First-principles data

According to PET-OMat-S (machine-learned potential), SrFeRhAs2 (space group F222) (atomic ordering with F222 symmetry) has a bulk elastic modulus of 70 GPa.
At the AM05 level, CoPt3 (space group Pm-3m) (+1% biaxial strain in the (110) plane) shows a mean atomic volume of 14.1 Å3/atom. When unstrained CoPt3 (Pm-3m) is measured, the volume is 14.06 Å³/atom (diffraction).
At the PET-OMAD-S+D3(BJ) (machine-learned potential) level, ordered In0.5Ga0.5Se0.5Te0.5 (space group R3m) shows an enthalpy of formation of -0.31 eV per atom.
At the r²SCAN level, PtPd3Fe4 (space group I4/mmm) (spins ferromagnetic) shows a net magnetic moment μ of 1.72 μ_B/atom.
At the r²SCAN level, B3Al5As3Sb5 (space group R3m) shows an enthalpy of formation of 0.03 eV per atom.
According to r²SCAN, MgAl2PbO6 (space group R3) has a CBM effective mass of 0.38 m_e.
According to rMGGAC, Pb4H6Cl10Si4 (space group P-1) has a calculated direct band gap of 3.047 eV.
At the WC level, CaPb2S3 (space group P-3m1) shows an enthalpy of formation of -1.20 eV per atom.